Calculations on rutile GeO2 [P42/mnm] with r²SCAN, harmonic yield a lowest optical phonon at Γ (negative if imaginary) by r2SCAN of 167 cm⁻¹, a highest phonon at Γ without the LO shift by r2SCAN of 855 cm⁻¹, a lowest phonon among the waves that double the cell (negative if imaginary) by r2SCAN of 135 cm⁻¹, a most imaginary phonon (negative, or 0 if there is none) by r2SCAN of 0 cm⁻¹, a top of the phonon spectrum by r2SCAN of 855 cm⁻¹ and a mean phonon frequency by r2SCAN of 455 cm⁻¹. Experimentally, it has a highest zone-centre phonon of 873 cm⁻¹ (rutile-type, 300 K, micro-Raman spectroscopy).